First-principles data

With perturbation theory (r²SCAN), we obtain for InSbS₄ (P2/m) an ε∞ used in AMSET of 7.6.
With r²SCAN+rVV10, we obtain for La₄Te₃ (I4̄3d) an energy width of the hyperbolic regime of 0.00 eV, a chroma C* of 40, a lightness L* of 73, an a* of 16, a CIELAB b* of 37 and a lowest plasma energy ħω_p over all polarisations of 1.18 eV.
Calculations on ZrBi (Cmcm) with vdW-DF3-opt2 yield a crystallographic density Dx of 9.97 g/cm^3, a formation energy with respect to competing phases of 5 meV/atom and a DOS at EF of 0.66 per eV per atom.
With Meep, on r²SCAN, we obtain for NdMg₄Ga₂ (P4₂/mnm) a wire-grid extinction ratio (ER) at λ = 365 nm of 28.8 dB and a wire-grid polarizer transmittance at 365 nm of 70 %.
With AMSET (on r²SCAN's bands), we obtain for Rb₂PtC₂ (P3̄m1) a photodiode electron mobility μn of 35.0 cm2/V·s and a hole mobility in the photodiode of 15.6 cm2/V·s.
With r²SCAN, we obtain for Sc₃GeTe₂ (Fddd) a bulk modulus B of 70 GPa.
With r²SCAN+rVV10 with the gap of HSE06, with independent particles, we obtain for SrBi₂O₄ (C2/m) an Im(ñ) of the film at 193 nm of 1.18 and a film RI at 193 nm of 2.19.
With r²SCAN, we obtain for Ba₂Lu₂O₅ (Ima2) a κL along a at room temperature (BTE, r2SCAN) of 2.43 W/(m K), a lattice thermal conductivity along the b axis at room temperature (BTE, r2SCAN) of 2.55 W/(m K), a κL along c at room temperature (r2SCAN-BTE) of 2.65 W/(m K), a Λ50 at room temperature (phonon BTE, r2SCAN) of 45.7 nm, an average lattice thermal conductivity κL at room temperature without isotope scattering (Boltzmann transport equation, r2SCAN) of 2.54 W/(m K) and a 4ph scattering rate Γ_4ph normalised by the total rate for heat-carrying modes at room temperature (BTE with r2SCAN force constants) of 9.5 %.
Calculations on L12 Ni₃Ge (Pm3̄m) with GGA-PBEsol yield a ρλ of 27.6 10⁻¹⁶ Ω m², a resistivity times electron mean free path along the axis where the product is smallest of 27.6 10⁻¹⁶ Ω m², a product of bulk resistivity and mean free path along the least favourable axis of 27.6 10⁻¹⁶ Ω m² and a spin polarization P of the electric current (P < 0 for minority spin) of 0.00 %.
Calculations on CaCrP2O7 (P-1) with r²SCAN+U yield a cell volume per atom of 11.9 Å³ per atom. In experiments on it, the volume is 11.85 Å³/atom (diffraction).
Calculations on Zr₃Al (I4/mmm) with r²SCAN yield a crystallographic density Dx of 5.89 g/cm^3, a formation energy with respect to competing phases of 34 meV/atom, a cohesive energy per atom of 5.44 eV/atom and a DOS at EF of 0.94 per eV per atom. In experiments on Zr3Al (Pm-3m), the density is 5.971 g/cm³ (X-ray density).
Calculations on RbK₂Ag₃As₂ (R3̄m) with r²SCAN+rVV10 yield a κL along a at room temperature (BTE, r2SCAN) of 1.22 W/(m K), a lattice thermal conductivity along the b axis at room temperature (BTE, r2SCAN) of 1.22 W/(m K), a κL along c at room temperature (r2SCAN-BTE) of 1.05 W/(m K), a Λ50 at room temperature (phonon BTE, r2SCAN) of 16.5 nm, an average lattice thermal conductivity κL at room temperature without isotope scattering (Boltzmann transport equation, r2SCAN) of 1.17 W/(m K) and a 4ph scattering rate Γ_4ph normalised by the total rate for heat-carrying modes at room temperature (BTE with r2SCAN force constants) of 15.6 %.